First-principles data

Q: What does hybrid DFT (HSE06) give for Zr2Te [Cmcm, no. 63]?
A: The calculated band gap Eg is 0.00 eV.

Q: What does DFT (PBEsol) give for La2Cd2Ge [Cmcm] (-1.5% uniaxial strain along [100])?
A: The density of states within about 0.2 eV of the Fermi energy is 0.942 states/eV per atom, the energy relative to the unstrained structure is 1.368 meV atom⁻¹ and the axial stress under uniaxial loading (tensile positive) is -0.903 GPa.

Q: What does DFT (PBEsol) give for BiLu5Se4 [Immm, no. 71] (in the Sc5BiSe4 lattice)?
A: The ΘD (elastic) is 241.2 K.

Task: estimate the DFT-LDA result for PbRhSrBa [R3m, no. 160] (in the BaSrRhGe lattice).
Answer: density of states within about 0.2 eV of the Fermi energy 0.817 states/eV per atom and mean Fermi velocity ⟨vF⟩ 2.639 10⁵ m/s

Task: estimate the MACE-MPA-0+D3(BJ) (machine-learned potential) result for C4H4Cl2HgN2 [C2/c, no. 15].
Answer: enthalpy of formation -0.19 eV per atom

Task: estimate the evGW0@r2SCAN result for ZnAl2O4 (zinc aluminate) [Cmcm, no. 63].
Answer: calculated band gap Eg 6.47 eV

Q: What does PBEsol+DMFT give for BiVO3 [Pm-3m, no. 221] (in the AlBiO3 lattice)?
A: The calculated band gap Eg is 0.00 eV.

Task: estimate the hybrid DFT (HSE06) result for MgTiO3 [R-3c].
Answer: median energy of optical excitations 8.157 eV

Q: What does rev-vdW-DF2 give for CaSnZn2O4 [Imm2]?
A: The volume per atom is 16.0 Å³ per atom.

Task: estimate the TM result for TaGeW2Si2 [Amm2, no. 38].
Answer: density of states within about 0.2 eV of the Fermi energy 0.543 states/eV per atom

Q: What does rVV10 give for C26H12Te8 [P-1]?
A: The electron band mass is 2.01 m_e.

Experimentally, SnS (Pnma) has a shear modulus of 23.11 GPa (polycrystal, 97% dense, ultrasonic speeds), a Young's modulus of 39.6 GPa (ultrasonic pulse echo) and a Poisson's ratio of 0.37 (ultrasonic pulse echo).
Q: What does MACE-MPA-0 (machine-learned potential) give for rock-salt SnS [Fm-3m]?
A: The polycrystalline shear modulus in the Voigt-Reuss-Hill approximation is 21.04 GPa, the isotropic Young's modulus in the Voigt–Reuss–Hill (VRH) scheme is 56.29 GPa, the elastic tensor component C11 is 117.5 GPa, the elastic tensor component C12 is 28.08 GPa, the elastic tensor component C44 is 12.02 GPa and the Hill-averaged Poisson ratio is 0.338.

Q: What does DFT (r2SCAN) give for Sc3LaO6 [Imm2, no. 44] ((010) in-plane biaxial strain of -0.5%)?
A: The volume per atom is 12.5 Å³ per atom.

Task: estimate the GAM result for Sn2Ge2SSe3 [I4/mmm, no. 139] (remark: without LO-TO splitting).
Answer: highest Γ-point phonon frequency 127 cm⁻¹

Q: What does DFT (PBEsol) give for BaCaP [P4/nmm]?
A: The minimum optical phonon frequency ω_min at the Γ point (imaginary modes negative) is 60.77 cm⁻¹.

Task: estimate the DFT-LDA result for Fe2MnScC [P4/mmm, no. 123] (remark: doubtful).
Answer: minimum optical phonon frequency ω_min at the Γ point (imaginary modes negative) 149.8 cm⁻¹